Simulation summary

formula, space group, case, experiment, theory, remark, result
SrHgCdF6, P-6, -, -, DFT (r2SCAN), -, net magnetic moment μ 0.00 μB per atom
CuNiF6, P-1, -, -, r2SCAN+U, the magnetic order is undecided, net magnetic moment μ 0.00 μB per atom
KSbP2S6, P21, -, "band gap = 2.9 eV (powder, 295 K, UV-vis diffuse reflectance)", hybrid DFT (HSE06), -, computed electronic band gap 3.17 eV
Rb2HgBr4, Pbam, -, -, r2SCAN+rVV10, -, volume 35.5 Å^3/atom
NaEuTiO4, P4/nmm, -, -, DFT (r2SCAN), -, D_calc 5.38 g/cm^3; energy relative to the most stable decomposition products 40 meV per atom; crystal binding energy relative to isolated atoms 5.75 eV per atom
Ba2ZnO2Br2, C2/m, -, -, DFT (r2SCAN), -, net magnetic moment μ 0.00 μB per atom
RuZnGe, Fdd2, -, -, DFT (r2SCAN), -, computed electronic band gap 0.19 eV
Be3Al2Si5C8, P3m1, -, -, DFT (LDA), -, D_calc 3.11 g/cm^3
LiMgIr2As, Cc, -, -, DFT (r2SCAN), -, ΔH_f -0.39 eV per atom
Sc2Mg5TiNi2, P4/mmm, -, -, DFT (PBE), -, net magnetic moment μ 0.00 μB per atom
BaZnOS, Cmcm, -, "volume = 19.47 Å³/atom (240 K, diffraction)", DFT (r2SCAN), -, volume 19.5 Å^3/atom
Li3Mn2In3O8, R3m, -, -, r2SCAN+U, -, D_calc 5.47 g/cm^3; energy relative to the most stable decomposition products 27 meV per atom
Na2YAuO3, P4/mmm, -, -, r2SCAN+rVV10, -, D_calc 6.63 g/cm^3; energy relative to the most stable decomposition products 45 meV per atom; crystal binding energy relative to isolated atoms 4.84 eV per atom
BaAc2S4, I-42d, -, -, hybrid DFT (HSE06), -, computed electronic band gap 3.37 eV
RbNi4O8, C2/m, -, -, r2SCAN+rVV10, the magnetic order is undecided, net magnetic moment μ 0.07 μB per atom
CrNiP, P-62m, "double counting: fixed, kelvin: 600", -, "PBEsol+DMFT at 600 K with a fixed double counting, paramagnetic", -, "charge gap of the paramagnetic DMFT solution 0.0 eV; DMFT long-time local moment along one axis in the paramagnetic state, maximum over sites 2.5 Bohr magnetons; maximum root-mean-square z component of the instantaneous local moment in DMFT 3.03 Bohr magnetons"
rock-salt NaCl, Fm-3m, -, volume = 22.43 Å³/atom (diffraction), DFT (r2SCAN), -, volume 22.0 Å^3/atom
Cs3Fe3O4F4, P-4, -, -, r2SCAN+rVV10, -, volume 21.0 Å^3/atom
NiMn2O6, P-31m, -, -, r2SCAN+U, -, ΔH_f -1.40 eV per atom
RbBiClF6, Pm, -, -, hybrid DFT (HSE06), -, computed electronic band gap 3.03 eV
LaAuGa, P-62m, nonmagnetic calculation, -, DFT (r2SCAN), -, D_calc 9.67 g/cm^3; crystal binding energy relative to isolated atoms 4.21 eV per atom; density of states at the Fermi energy 0.41 per eV per atom
Ni2F5, P-1, -, -, r2SCAN+U, -, net magnetic moment μ 0.14 μB per atom
Na2HfSe3, C2/m, -, -, DFT (r2SCAN), -, ΔH_f -1.54 eV per atom
Sc2AlGe2, P4/mbm, -, -, DFT (PBE), -, volume 18.5 Å^3/atom